formula & space group & method & theoretical band gap [eV] & experiment \\
\hline
Sr$_6$YGaB$_6$O$_{18}$ & R-3, no. 148 & r²SCAN & 5.42 & - \\
Na$_3$OsO$_6$H$_2$ & P2$_1$/m, no. 11 & HSE & 2.20 & - \\
CrZn$_7$Cd$_{16}$Mg$_8$Se$_{32}$ & C2, no. 5 & r2SCAN+rVV10 & 0.63 & - \\
spinel Cu$_2$GeO$_4$ & I4$_1$/amd, no. 141 & r2SCAN+U & 2.35 & - \\
V$_6$Si$_5$ & Ibam, no. 72 & GGA-PBEsol & 0.00 & - \\
Ruddlesden-Popper TiSr$_2$O$_4$ & - & HSE & 3.52 & band gap 3.5 eV (powder, UV-Vis against BaSO4) \\
InSc$_3$S$_6$ & I4$_1$/amd, no. 141 & HSE & 1.83 & - \\
CrNi$_8$Zn$_7$O$_{16}$ & C2/m, no. 12 & HSE & 1.30 & - \\